- TaB (Cmcm): DFT-PBEsol bulk modulus B 303 GPa [experiment: bulk modulus 302 GPa (compression measurement)]
- Ti2WAu (Ama2): PET-OMAD-S (machine-learned potential) bulk modulus B 175 GPa
- Ta2V3Ni (R-3m): DFT-PBEsol bulk modulus B 219 GPa
- Ir$_2$TaSc (Cmmm): MACE-MPA-0 (machine-learned potential) bulk modulus B 215 GPa
- In3Ga4P7 (R3m): DFT-PBEsol bulk modulus B 75 GPa
- ZnBeTe$_2$ (Pmc2$_1$): DFT-PBEsol bulk modulus B 55 GPa
- HgBeS$_2$ (Pmc2$_1$): PET-OMAD-S (machine-learned potential) bulk modulus B 73 GPa
- Ag$_3$AsS$_4$ (I$\bar{4}$2m): SevenNet-0 (machine-learned potential) bulk modulus B 48 GPa
- ordered Ba$_{0.25}$Ca$_{0.75}$Se (Cmmm): DFT-PBEsol bulk modulus B 48 GPa
- BeSn2ZnTe4 (C2/m): PET-MAD-S 1.6 (machine-learned potential) bulk modulus B 48 GPa
- AlTaB$_4$ (P6/mmm): DFT-HSE06 bulk modulus B 240 GPa
- FrAlO2 (Fd-3m): DFT-HSE06 bulk modulus B 100 GPa
- Ba2ZnAl (P4/mmm): DFT-HSE06 bulk modulus B 22 GPa
- FrPbF3 (R3c): PET-MAD-S 1.6 (machine-learned potential) (remark: doubtful) bulk modulus B 47 GPa
- NaGeP (R3m): vdW-DF bulk modulus B 35 GPa
- PtTiS$_3$Se (P3m1): rVV10 bulk modulus B 45 GPa